Simulation summary

Within PBEsol+SOC, orthorhombic Al1 As3 Ga1 In1 (Imm2, #44) is found to have an electron effective mass of 0.03 m_e.

Within r²SCAN+SOC, tetragonal Pt2 Si2 Th1 (P4/nmm, #129) is found to have a density of states within about 0.2 eV of the Fermi level of 0.327 states/eV per atom.

The (11-20) surface of 2H-CuAlO2 (P63/mmc) (4.3 Å film) was studied in optB88-vdW, where its calculated band gap equals 1.4 eV.

orthorhombic C2 Mo1 Ta1 (Imm2, #44) was studied in GGA-PBEsol, where its density of states within about 0.2 eV of the Fermi level equals 0.587 states/eV per atom, its mean Fermi velocity equals 3.357 10⁵ m/s, its shear modulus (Hill average) equals 195.3 GPa, its Young's modulus (Hill average) equals 491.0 GPa, its Poisson's ratio (Hill average) equals 0.257 and its longitudinal speed of sound in a polycrystal equals 7.168 km/s.

Within SevenNet-0 (machine-learned potential), the rutile ruthenium(IV) oxide (100) surface (8.9 Å thick) is found to have a surface energy of 1.4 J/m2.

The Nb_{Ta} defect in orthorhombic C1 N1 Ta1 W1 (Pmm2, #25) (12.5% Nb-doped) was studied in r²SCAN, where its density of states within about 0.4 eV of the Fermi level equals 0.090 states/eV per atom.

the rhombohedral gallium phosphide (0001) surface (R-3m, #166) (19.3 Å thick) was studied in GGA-PBE, where its calculated band gap equals 0.0 eV. Experiment gives bulk GaP (sphalerite, F-43m) a band gap of 2.24 eV (298 K).

Within GGA-PBE, the hexagonal ordered Si0.5Sn0.5 (0001) surface (P-6m2, #187) (hydrogen-terminated film, 7.0 Å thick) is found to have an ionization potential of 4.6 eV.

the tetragonal ordered Zr0.5Hf0.5N (110) surface (P4/mmm, #123) (9.1 Å thick) was studied in GGA-PBEsol, where its work function equals 2.2 eV.

Ca substituting for Y in YSeH (P-6m2) (under +0.5% of biaxial strain in the (0001) plane (on the ordered crystal's own axes), 1 in 8) was studied in PET-OMat-S (machine-learned potential), where its substitution energy equals 1.1 eV.

Within AM05, the V_{Co}⁰ defect in rhombohedral Co1 Ni1 Si4 (R-3m, #166) (24-atom cell, μi = μi(pure element)) (remark: doubtful: it includes the strain energy of another functional's geometry) is found to have a formation energy of 3.2 eV.

The (100) surface of In4GaAs5 (Imm2) (8.6 Å film) was studied in HSE, where its calculated band gap equals 1.4 eV. Measurements on In0.8Ga0.2As (alloy, zinc blende, F-43m) find a band gap of 0.51 eV (film, 300 K, photoluminescence).

Within GGA-PBE, cubic ordered Zn0.25Cd0.75O (P-43m, #215) is found to have an energy of mixing from ZnO and CdO in the F-43m structure of 12.98 meV/atom.

The (100) surface of LaMnAs (P4/nmm) (4.0 Å film) was studied in GGA-PBE (remark: doubtful), where its work function equals 2.7 eV.

Within DFT-LDA, the orthorhombic Cd2 Hg1 S1 Te2 (010) surface (Imm2, #44) (4.5 Å thick) is found to have a surface energy of 0.3 J/m2.

Within r²SCAN+D3(BJ), the N_{O} defect (site 1 of 3) in beta-gallium(III) oxide (C2/m, #12) (1/18 substitution) is found to have a calculated widest gap near the Fermi level of 2.331 eV and a calculated gap between filled and empty levels of 2.331 eV. Experimentally, undoped Ga2O3 (C2/m) has a band gap of 4.9 eV (direct).

the monoclinic magnesium titanate (001) surface (C2/m, #12) (11.8 Å thick) was studied in DFT-LDA, where its ionization potential equals 8.4 eV.

The (111) surface of Ta (Im-3m) (9.6 Å film) was studied in DFT-LDA, where its calculated band gap equals 0.0 eV. Experimentally, bulk Ta (Im-3m) has a band gap of 0 eV (a metal, no gap).

The Ga_{Si} defect (site 1 of 2) in trigonal C2 Hf1 Si1 (P3m1, #156) (1/18 substitution) was studied in optB86b-vdW (remark: doubtful: it includes the strain energy of another functional's geometry), where its substitution energy equals 1.7 eV.

A nanosheet of monoclinic S6 Sn2 V1 (C2/m, #12) (layer count 2) was studied in PBE+D3(BJ), where its work function equals 5.9 eV.

The V_{Ti}⁰ defect in orthorhombic Nb1 Si4 Ti1 (F222, #22) (36-atom cell, μi = μi(pure element)) was studied in PW91 (remark: doubtful: it includes the strain energy of another functional's geometry), where its formation energy equals 3.8 eV.

the trigonal ordered Ga0.5Al0.5Sb (11-20) surface (P3m1, #156) (4.4 Å thick) was studied in BLYP+D3, where its ionization potential equals 4.8 eV.

the orthorhombic Mo2 Ti1 (010) surface (Fmmm, #69) (11.4 Å thick) was studied in GGA-PBE, where its work function equals 4.5 eV.

The S_{i}⁰ defect in trigonal ordered GaSe0.5S0.5 (P-3m1, #164) (32-atom cell, μi = μi(pure element)) was studied in PBE+D4 (remark: doubtful: it includes the strain energy of another functional's geometry), where its formation energy equals 0.2 eV.